formula & symmetry & system & method & remark & result & experimental value \\
\hline
KNa2TlBr3Cl & Pm & - & GGA-PBEsol & doubtful & electron band mass 0.68 m_e & - \\
pyrochlore Sc2Si2O7 & Fd-3m & -2% biaxial strain in the (111) plane & rigid-ion Morse (force field) & - & volume 9.7 Å^3/atom & unstrained Sc2Si2O7 (C2/m): volume = 11.47 Å³/atom (diffraction) \\